First-principles data

At the HSE06 hybrid DFT level, Sr3PN (Cm) shows an atomic volume of 28 Å³ per atom. At the PET-OMat-S (machine-learned potential) level, NaAgZnSiTe4 (I-4) shows an atomic volume of 32 Å³ per atom. At the SevenNet-0 (machine-learned potential) level, InAl3N3As (Pm) shows an atomic volume of 14 Å³ per atom. According to r2SCAN+D3(BJ)+SOC, Ba5SrS2Se4 (C2/m) has an atomic volume of 34 Å³ per atom. According to HSE06 hybrid DFT, Zn2PtAg (P4/mmm) has an atomic volume of 15 Å³ per atom. At the PET-OMAD-S (machine-learned potential) level, NbO (niobium monoxide) (Pm-3m) (at 10 GPa) shows an atomic volume of 12 Å³ per atom. In the lab, NbO (Pm-3m) at ambient pressure shows a volume of 12.44 Å³/atom (diffraction). According to PET-OMat-S (machine-learned potential), TiRhCuGa (F-43m) has an atomic volume of 14 Å³ per atom. According to PET-OMat-S (machine-learned potential), MgLi2SbS4 (I-42m) has an atomic volume of 23 Å³ per atom. According to HSE06 hybrid DFT, AuBi3O6 (P2/m) has an atomic volume of 16 Å³ per atom. According to r2SCAN meta-GGA, AgCuSc2Se4 (I-42m) (+0.75% uniaxial strain along [001]) has an atomic volume of 26 Å³ per atom. According to r2SCAN meta-GGA, ZnNb2B6 (P6/mmm) has an atomic volume of 9 Å³ per atom. According to HSE06 hybrid DFT, BaAg2Sb4 (Fddd) (remark: doubtful: it relaxed to a cell whose proportions differ from the given one's by over 8%) has an atomic volume of 32 Å³ per atom. At the PET-OMAD-S (machine-learned potential) level, Sc2WB6 (P6/mmm) shows an atomic volume of 9 Å³ per atom. According to HSE06 hybrid DFT, Cu2SiS2Te (Imm2) (at 12 GPa) has an atomic volume of 18 Å³ per atom. At the DFT (PBEsol) level, Pt4Si3Ge (Pm) shows an atomic volume of 15 Å³ per atom. At the r2SCAN meta-GGA level, LiCuC2 (P4/mmm) shows an atomic volume of 14 Å³ per atom.